Calculated properties

formula, space group, case, functional, remark, result, expt.
CuPt-ordered GaAs0.5Sb0.5, -, -, PET-OMAD-S (machine-learned potential), -, atomic volume 25.6 Å3/atom, -
GeSb2Se4, -, sheet, PBEsol, doubtful, electron affinity χ 4.78 eV, -
AgAsO2, "C2, monoclinic", -, PBEsol, -, atomic volume 16.2 Å3/atom, -
ordered Ge0.2Si0.8C, "Cm, monoclinic", under an applied pressure of 8 GPa, PET-OMat-S (machine-learned potential), -, atomic volume 10.4 Å3/atom, -
rutile germanium dioxide, "P42/mnm, tetragonal", -, rigid-ion Morse (force field), -, isotropic shear modulus μ (Hill approximation) 164.2 GPa; isotropic Young's modulus in the Voigt–Reuss–Hill (VRH) scheme 412.4 GPa; elastic tensor component C11 435.0 GPa; elastic tensor component C12 183.9 GPa; elastic tensor component C13 184.4 GPa; elastic tensor component C33 576.7 GPa, "shear modulus = 150 GPa (tetragonal, isotropic average), Young's modulus = 378 GPa (tetragonal, isotropic average), C11 = 337.2 GPa (rutile structure, 298 K), C12 = 188.2 GPa (single crystal, ultrasonics), C13 = 187.4 GPa (rutile structure, 298 K), C33 = 599.4 GPa (single crystal, ultrasonics)"
AlN, Fm-3m, -, r²SCAN, -, atomic volume 8.2 Å3/atom, AlN (P63mc): volume = 10.43 Å³/atom (diffraction)
Ti2PtCu, "P4/mmm, tetragonal", -, PBE, -, atomic volume 15.3 Å3/atom, -
ordered Na0.5Li0.5Se, "P-3m1, trigonal", -, PET-OMAD-S+D3(BJ) (machine-learned potential), -, ΔHf -0.84 eV per atom, -
tetragonal WSi2, I4/mmm, -, LDA, -, density of states N(E) averaged over approximately EF ± 0.2 eV 0.094 states/eV per atom, -
SnGe2Si3N8, "Pm, monoclinic", uniaxial [001] strain of -2%, PBE, -, atomic volume 12.1 Å3/atom, -
InCr3O4Cl4, -, isolated sheet, PBE, doubtful, electron affinity χ 4.54 eV, -
2H-silver, -, uniaxial [0001] strain of +0.5%, PBE, -, unit cell dimension a 2.933 angstrom; c lattice constant 4.807 angstrom; ρ 10.01 g/cm³; mean nearest-neighbour distance 2.933 angstrom; minimum first-shell coordination distance d_min of Ag 2.933 angstrom; longest Ag–neighbour distance in the first coordination sphere 2.940 angstrom, "unstrained Ag (Fm-3m): density = 10.5 g/cm³ (pure); unstrained Ag (P63/mmc): a = 2.93, c = 4.79 Å (diffraction)"
ordered Ge0.5Si0.5O2, "P21212, orthorhombic", under an applied pressure of 2 GPa, LDA, -, calculated Eg 2.77 eV, -
AgIn, "P4/mmm, tetragonal", biaxially strained by +0.5% in the (100) plane, PET-OMat-S (machine-learned potential), without LO-TO splitting, highest optical phonon frequency at Γ 116 cm^-1, -
PdNi6Al, "P4/mmm, tetragonal", "biaxially strained by +1.6% in the (001) plane, cell otherwise fixed", PET-OMat-S (machine-learned potential), -, energy relative to the unstrained structure 7.181 meV atom⁻¹; mean in-plane normal stress in the tension-positive convention 5.957 GPa, -
ordered W0.5Mo0.5Se2, "P-6m2, hexagonal", -, HSE06, -, calculated Eg 1.40 eV, "W0.5Mo0.5Se2 (monolayer, P63/mmc): optical gap = 1.57 eV (monolayer, 300 K, photoluminescence)"